When Pb6Te2SSe3 (Cm) is calculated with r2SCAN, the volume is 32 Å³ per atom. When ordered InP0.25Sb0.75 (Amm2, No. 38) is calculated with WC, the volume is 33 Å³ per atom. Experimentally, As1 Lu1 O4 (I41/amd) has a volume of 12.53 Å³/atom (diffraction). When As1 Lu1 O4 (I4_1/amd, No. 141) is calculated with PBEsol, the volume is 13 Å³ per atom. When As4 Be2 Ge1 Si1 (I-4, No. 82) is calculated with PBEsol, the volume is 19 Å³ per atom. We ran PBEsol on Ga1 N4 Sc2 Y1 (I4/mmm, No. 139) and found that its volume is 12 Å³ per atom. When C2 Ta1 V1 (P4/mmm, No. 123) is calculated with PET-OMAD-S (machine-learned potential), the volume is 10 Å³ per atom. When EuAu5 (P6/mmm) is measured, the volume is 20.53 Å³/atom (diffraction). We ran PBEsol on EuAu5 (P6/mmm) and found that its volume is 20 Å³ per atom. We ran MACE-MPA-0 (machine-learned potential) on Ba1 O6 Sr1 Ti1 Zr1 (Pmm2, No. 25) and found that its volume is 14 Å³ per atom. Experimentally, Na2MoO4 (Fd-3m) has a volume of 13.50 Å³/atom (298 K, diffraction). We ran WC on alpha-Na2MoO4 and found that its volume is 14 Å³ per atom. When O6 Sr2 Ti1 Zr1 (Amm2, No. 38) is calculated with PBEsol, the volume is 13 Å³ per atom. When ordered Hf0.5Ti0.5O2 (I4_1/a, No. 88) is calculated with PET-MAD-S 1.6 (machine-learned potential), the volume is 11 Å³ per atom. When S4 Ta1 W1 (Cm, No. 8) is calculated with rev-vdW-DF2, the volume is 18 Å³ per atom. When In3 P2 Sb1 (I-4m2, No. 119) is calculated with PBE, the volume is 29 Å³ per atom. We ran PBE+D4 on S2 Se1 (C2, No. 5) and found that its volume is 23 Å³ per atom. We ran PBE on Ga4 Ge1 S8 (C2/m, No. 12) (remark: doubtful) and found that its volume is 24 Å³ per atom. In experiments on CaHBr (P4/nmm), the volume is 19.62 Å³/atom (diffraction). We ran PET-OMAD-S+D3(BJ) (machine-learned potential) on matlockite-type CaHBr and found that its volume is 17 Å³ per atom. When TaNbSe8 (P422) is calculated with r2SCAN, the volume is 23 Å³ per atom. We ran AM05 on ordered Al0.5Ga0.5H3 (Imma, No. 74) and found that its volume is 12 Å³ per atom. In the lab, PtFe3 (Pm-3m) shows a volume of 14.49 Å³/atom (diffraction). When L12-ordered PtFe3 is calculated with MACE-MPA-0 (machine-learned potential), the volume is 13 Å³ per atom. Experimentally, AuCu (P4/mmm) has a volume of 14.39 Å³/atom (diffraction). We ran EAM (force field) on tetra-auricupride (AuCu) (remark: doubtful: it relaxed to a cell whose proportions differ from the given one's by over 8%) and found that its volume is 14 Å³ per atom. Experiment gives Cd2 I1 P3 (Cc) a volume of 23.74 Å³/atom (diffraction). We ran PET-OMat-S (machine-learned potential) on Cd2 I1 P3 (C2/c, No. 15) and found that its volume is 25 Å³ per atom. We ran PBE on As4 Co1 Cu1 (P-1, No. 2) and found that its volume is 18 Å³ per atom. We ran PBEsol on C14 HfAl2 (P63/mmc) and found that its volume is 17 Å³ per atom. When Ge1 N2 O1 Si1 (P2_1, No. 4) is calculated with PBE, the volume is 13 Å³ per atom.